DFT results

PaSe (P-6m2) was studied in r2SCAN meta-GGA, where its computed band-gap energy equals 0.0 eV.
ThSe2 (Pnma) was studied in r2SCAN+rVV10, where its computed band-gap energy equals 0.9 eV.
GaCaSrSbO6 (R3) was studied in HSE06 hybrid DFT, where its computed band-gap energy equals 3.7 eV.
Within HSE06 hybrid DFT, In(CN2)F (Pmmm) is found to have a computed band-gap energy of 2.2 eV.
Ti2HfK6O9 (Amm2) was studied in HSE06 hybrid DFT, where its computed band-gap energy equals 5.3 eV.
Within HSE06 hybrid DFT, Li4AgF5 (C2/m) is found to have a computed band-gap energy of 4.8 eV.
Within GW (G₀W₀@r2SCAN), cubic double perovskite NbYBa2O6 is found to have a computed band-gap energy of 4.9 eV. Experiment gives NbYBa2O6 (Fm-3m) a band gap of 3.8 eV (powder, diffuse reflectance).
Within r2SCAN+rVV10, 6R-TaS2 (non-spin-polarized) is found to have a computed band-gap energy of 0.0 eV.
Within DFT (PBEsol), NiBi2Se (R-3m) is found to have a computed band-gap energy of 0.0 eV.
Zn4SBr6 (F-43m) was studied in HSE06 hybrid DFT, where its computed band-gap energy equals 4.3 eV.
Within HSE06 hybrid DFT, BiOHS (P21) is found to have a computed band-gap energy of 2.4 eV.
Within HSE06 hybrid DFT, Bi2SrO6 (P-31m) is found to have a computed band-gap energy of 2.9 eV. Experimentally, it has an optical gap of 1.93 eV (diffuse reflectance).
Within HSE06 hybrid DFT, Ag3RbTeSe (C2/m) is found to have a computed band-gap energy of 0.8 eV.
BeGeN2 (Pna21) was studied in HSE06 hybrid DFT, where its computed band-gap energy equals 5.0 eV. In the lab, BeGeN2 (Pmc21) shows a band gap of 4.9 eV (powder, diffuse reflectance).
Within r2SCAN meta-GGA, TlTiOF3 (Pmm2) is found to have a computed band-gap energy of 4.0 eV.
VMoO6H (P1) was studied in an optimally tuned hybrid with spin-orbit coupling, where its computed band-gap energy equals 4.1 eV.
RhNaCs2F6 (Fm-3m) was studied in DFT (PBEsol), where its computed band-gap energy equals 1.9 eV.
K2NbO4H (Cm) was studied in HSE06 hybrid DFT, where its computed band-gap energy equals 3.4 eV.
Within HSE06 hybrid DFT, Li3ICl6 (P-1) is found to have a computed band-gap energy of 3.3 eV.
Within evGW0, Zn2PI (P-4m2) is found to have a computed band-gap energy of 2.3 eV.
Within HSE06 hybrid DFT, Ca2NH (Fd-3m) is found to have a computed band-gap energy of 2.5 eV.
Ta2MgPbO6 (R3) was studied in DFT (PBEsol), where its computed band-gap energy equals 0.0 eV.
Within HSE06 hybrid DFT, NbBaO2N (Pmc21) is found to have a computed band-gap energy of 2.8 eV. In the lab, NbBaO2N (Pm-3m) shows a band gap of 2.0 eV (powder, diffuse reflectance).
Within HSE06 hybrid DFT, SnBi2Se4 (R-3m) is found to have a computed band-gap energy of 0.7 eV.
Within DFT (PBE), PdRhAs (P-62m) is found to have a computed band-gap energy of 0.0 eV.
MgLi2H4 (Cmmm) was studied in r2SCAN+rVV10, where its computed band-gap energy equals 4.5 eV.
KSeO2Cl (P21/m) was studied in HSE06 hybrid DFT, where its computed band-gap energy equals 3.0 eV.
Within HSE06 hybrid DFT, NaWO3(OH)·H2O (P21) is found to have a computed band-gap energy of 3.5 eV.
Within r2SCAN+rVV10, ordered NaTa0.5Nb0.5O3 (R3) is found to have a computed band-gap energy of 3.3 eV.
P-AuBr was studied in HSE06+D3, where its computed band-gap energy equals 2.7 eV.
AuCrS4 (P2/m) was studied in r2SCAN meta-GGA, where its computed band-gap energy equals 0.2 eV.
Ca3LiN (R3m) was studied in DFT (PBEsol), where its computed band-gap energy equals 0.0 eV.